Computed values

β-Sn (I41/amd) was studied in PBEsol, where its density of states within about 0.2 eV of the Fermi level equals 0.470 states/eV per atom, its mean Fermi velocity equals 12.90 10⁵ m/s, its Drude plasma energy (mean over directions) equals 9.151 eV, its Drude plasma energy (in the basal plane) equals 9.395 eV, its Drude plasma energy (along c) equals 8.642 eV and its resistivity times mean free path, ρλ (mean over directions) equals 8.158 10⁻¹⁶ Ω m².
Within HSEsol, cubic Ba2InVO6 (Fm-3m) is found to have a theoretical smallest direct gap of 3.115 eV.
tetragonal CaCuO2 (P4/mmm) was studied in LDA, where its volume equals 11 Å³/atom.
trigonal BaMg2Sb2 (P-3m1) was studied in PBEsol, where its hole mass (harmonic mean over directions) equals 0.224 m_e.
YAlN2 (P3m1) (+1% biaxial strain in the (0001) plane) was studied in LDA, where its hole mass (harmonic mean over directions) equals 2.603 m_e, its energy relative to the unstrained cell equals 1.313 meV/atom and its mean in-plane stress, positive in tension equals 1.598 GPa.
Within PBE+D3(BJ), tetragonal GeO2 ((001) in-plane biaxial strain of +1%) is found to have a volume of 10 Å³/atom. Experiment gives unstrained GeO2 (P42/mnm) a volume of 9.20 Å³/atom (diffraction).
Within PET-OMAD-S (machine-learned potential), zinc-blende ZnO (at 3 GPa) is found to have a volume of 12 Å³/atom. Experiment gives ZnO (P63mc) at ambient pressure a volume of 11.90 Å³/atom (293 K, diffraction).
Within PBEsol, cubic RbAg3Cl4 (Pm-3m) is found to have a formation energy of -0.7 eV/atom.